First-principles data

Within GGA-PBEsol, PtSi (Fm-3m) (at 12 GPa) is found to have a DOS within ~0.2 eV of EF of 0.386 states/eV per atom, an average Fermi velocity of 10.04 10⁵ m/s and a relative enthalpy ΔH vs. the Pnma polymorph of 421.2 meV per atom.

Ti2Pt2GeSi (Pmn2_1) (-1% uniaxial strain along [010]) was studied in GGA-PBEsol, where its atomic volume equals 14.9 Å^3/atom.

Within PET-OMat-S+D3(BJ) (machine-learned potential), In5GaPAs5 (P3m1) is found to have an incompressibility of 56 GPa.

Within PET-OMAD-S (machine-learned potential), niobium phosphide (I4_1md) (-1.6% uniaxial strain along [110]) is found to have an atomic volume of 15.5 Å^3/atom.

BaSrZrTiO6 (Pmmm) was studied in GGA-PBEsol, where its lattice parameter along the a axis equals 4.074 Å, its lattice parameter b equals 5.713 Å, its lattice parameter c equals 5.719 Å, its density equals 5.738 g/cm³ and its avg. NN distance rNN equals 2.160 Å.

Ga3AlSbAs3 (Cm) was studied in AM05, where its direction-averaged hole mass mh (harmonic mean) equals 0.076 m_0.

Within r²SCAN, BaSeS (Cc) is found to have a calculated bandgap energy of 1.49 eV.

Within LAK, SrPbHf2O6 (Pmm2) (on the lattice of BaPbHf2O6) (remark: doubtful) is found to have an electron effective mass of 0.98 m_0.

ordered Nb0.5Ta0.5N (P-6m2) (-1% biaxial strain in the (0001) plane) was studied in GGA-PBE, where its lattice strain Δd/d0 of the (0001) planes equals 0.544 %.

Al3PAs2 (P3m1) was studied in PET-OMat-S+D3(BJ) (machine-learned potential), where its ΔEf equals -0.46 eV/atom.

K4CuAgP2 (C2/m) (+1.5% biaxial strain in the (100) plane) was studied in SevenNet-l3i5 (machine-learned potential), where its atomic volume equals 28.4 Å^3/atom.

Experimentally, AlN (F-43m) has a highest zone-centre phonon of 646 cm⁻¹ (film, infrared spectroscopic ellipsometry). AlN (Fm-3m) (-1.6% biaxial strain in the (111) plane) was studied in PBE+D4 (remark: without LO-TO splitting), where its highest Γ-point phonon frequency equals 515 cm-1.

B2PN (P-4m2) (on the lattice of B2AsN) was studied in HSE03, where its calculated Eg^dir equals 1.252 eV.

Within EAM (force field), Fe4Co3Pd (Cmmm) is found to have a modulus of rigidity (Hill average) of 65.87 GPa, a Young's modulus E in the Hill approximation of 176.7 GPa, a Hill-averaged Poisson ratio of 0.341, a vL (polycrystal) of 5.531 km s⁻¹, an aggregate shear-wave velocity VS of 2.714 km s⁻¹ and a θD from elastic constants of 399.1 K.

Within MACE-MPA-0 (machine-learned potential), BaAl2TiO6 (P4/mmm) is found to have a modulus of rigidity (Hill average) of 81.10 GPa, a Young's modulus E in the Hill approximation of 210.1 GPa, an elastic constant C11 of 279.5 GPa, an elastic constant C12 of 154.1 GPa, an elastic constant C13 of 96.04 GPa and an elastic constant C33 of 292.2 GPa.

Within GGA-PBE, ordered Sc0.5In0.5N (P3m1) is found to have a modulus of rigidity (Hill average) of 48.12 GPa, a Young's modulus E in the Hill approximation of 128.4 GPa, an elastic constant C11 of 211.9 GPa, an elastic constant C12 of 109.7 GPa and an elastic constant C13 of 93.96 GPa.

ScZnAlO4 (R3m) (-3% biaxial strain in the (0001) plane) was studied in HSE06+D3(BJ)-ATM, where its calculated bandgap energy equals 5.09 eV.

Within GGA-PBE, Ti3NiSi4 (Pmm2) (at 8 GPa) is found to have an atomic volume of 13.5 Å^3/atom.

Ti2CN (P3m1) (+2.4% uniaxial strain along [0001], other dimensions held) was studied in GFN1-xTB (tight binding), where its strain-induced change in total energy equals 7.608 meV per atom and its stress along the uniaxial loading direction (positive for tension) equals 9.405 GPa.

When unstrained BN (phase not stated) is measured, the static permittivity is 7.1 (298 K, from infrared measurement). Within LDA, wurtzite boron nitride (-1.5% uniaxial strain along [0001]) is found to have a static k value of 6.6.

Within PET-OMat-S+D3(BJ) (machine-learned potential), Ba3SrNb2O9 (P6_3/mmc) (-0.75% biaxial strain in the (0001) plane) is found to have a strain-induced change in total energy of 1.012 meV per atom and a ⟨σ∥⟩ (tension positive) of -1.298 GPa.

Y3AlO6 (R3) was studied in GGA-PBE (remark: doubtful), where its direction-averaged hole mass mh (harmonic mean) equals 2.232 m_0.

tetragonal PbTiO3 (P4mm) (+2.4% uniaxial strain along [110], other dimensions held) was studied in AM05 (remark: doubtful: it relaxed to a cell whose proportions differ from the given one's by over 8%), where its strain-induced change in total energy equals 5.324 meV per atom and its stress along the uniaxial loading direction (positive for tension) equals 5.373 GPa.

CoTiAl2 (R3m) was studied in PET-OMat-S (machine-learned potential), where its lowest ω_opt(Γ) (< 0 if imaginary) equals 69.99 cm-1.

Within GGA-PBE, Ti5RuAlC3 (R3m) (+2% uniaxial strain along [0001]) is found to have a calculated bandgap energy of 0.00 eV.

HfTa2 (Fd-3m) (on the lattice of HfV2) was studied in r²SCAN, where its calculated bandgap energy equals 0.00 eV.

KTlTeCl6 (P4/nmm) was studied in LDA (remark: doubtful), where its direction-averaged hole mass mh (harmonic mean) equals 1.681 m_0.

Within GGA-PBEsol, Y2InGaS6 (P-6m2) is found to have an atomic volume of 23.2 Å^3/atom.

Within PET-OMat-S (machine-learned potential), wurtzite ZnS (P63mc) (+3.6% shear strain between [11-20] and [1-100]) is found to have a strain-induced change in total energy of 2.769 meV per atom and a τ of 1.208 GPa.

Experimentally, CuCl (F-43m) has a volume of 19.90 Å³/atom (diffraction). Within CHGNet 0.3.0 (machine-learned potential), zinc-blende CuCl (F-43m) (started as zinc blende) is found to have an atomic volume of 19.7 Å^3/atom.

Within LDA, Sn2OH2 (C2/m) (+0.75% biaxial strain in the (010) plane) is found to have an atomic volume of 15.1 Å^3/atom.

Within r²SCAN+rVV10, alpha-molybdenum trichloride (-3.6% biaxial strain in the (001) plane) is found to have a total magnetic moment per atom of 0.00 μ_B/atom.